Computed values

Crystal & Symmetry & System & Functional & Remark & Electron affinity [eV] & experimental value \\
\hline
cesium chloride & - & slab cut parallel to the (001) plane, ≈14 Å thick, Cs → Tl substitution at the outermost Cs sites & PBEsol & - & 2.78 & - \\
(11$\bar{2}$0)-oriented Al1 Ga1 P1 Sb1 surface & P3m1 & 8.2 Å thick & r2SCAN & - & 3.82 & - \\
(100)-oriented Al1 Ga1 N2 surface & P$\bar{4}$m2 & 11.0 Å thick & PBEsol & - & 3.70 & - \\
(110)-oriented Hf1 S4 Sn1 surface & Imma & 7.7 Å thick & optB88-vdW & - & 5.50 & - \\
(11$\bar{2}$0)-oriented In2 N1 P1 surface & P3m1 & 5.8 Å thick & HSE03 & - & 4.48 & - \\
(110)-oriented C2 Ge1 Si3 surface & C222$_1$ & 9.1 Å thick & HSE06@PBE & - & 3.99 & - \\
(100)-oriented Mg1 Nb1 O6 Ta1 surface & P$\bar{4}$2$_1$m & 7.1 Å thick & r2SCAN & - & 5.01 & - \\
(100)-oriented Al4 As5 Ga1 surface & Imm2 & 6.1 Å thick & HSE06@PBE & - & 4.77 & - \\
α-germanium selenide & - & nanosheet, 3-layer & r²SCAN+rVV10 & - & 3.62 & GeSe (Pnma): electron affinity = 4.27 eV (ionisation energy less the band gap) \\
Ge4 H1 & - & nanosheet, Br substitution at the outermost H sites & HSEsol & - & 5.06 & - \\
GaAlP2 & R3m & (11-20) surface, 3.9 Å film & PBE & - & 3.75 & - \\
BN & F-43m & (110) surface, 12.8 Å film & HSE06@PBE & - & 3.62 & BN (cubic, F-43m): electron affinity = -0.3 eV \\
(11$\bar{2}$0)-oriented Hg1 S1 Se1 Zn1 surface & P3m1 & 4.0 Å thick & PW91 & - & 3.82 & - \\
(11$\bar{2}$0)-oriented bismuth-I surface & - & 6.9 Å thick & WC & - & 4.19 & - \\
S1 Se1 Sn1 & Cm & nanosheet, 2-layer & PBE+rVV10L & doubtful & 5.36 & - \\
(11$\bar{2}$0)-oriented CuPt-ordered InAlP$_2$ surface & - & 4.0 Å thick & HSE06@PBE & - & 3.40 & - \\
Bi4 Se1 Te5 & - & nanosheet & PBEsol & - & 4.56 & - \\
(11$\bar{2}$0)-oriented wurtzite aluminum arsenide surface & - & 8.1 Å thick & r2SCAN & - & 3.75 & AlAs (zincblende, F-43m): electron affinity = 3.5 eV (298 K) \\
(010)-oriented As1 Ga3 P1 Sb1 surface & Imm2 & 8.1 Å thick & PBEsol & - & 4.08 & - \\
(100)-oriented Ga2 In1 N3 surface & Cmc2$_1$ & 5.0 Å thick & WC & - & 4.68 & - \\
Al1 Ga3 Se2 Te2 & - & nanosheet & PBE0@PBE & doubtful & 2.99 & - \\
(110)-oriented chalcopyrite zinc silicon phosphide surface & - & 7.6 Å thick & HSE06@PBE & - & 4.37 & - \\
Bi1 S2 Sb1 Se1 & - & nanosheet & PBEsol+D3(BJ) & - & 5.27 & - \\
As2Se2S & - & sheet & PBEsol & - & 3.80 & - \\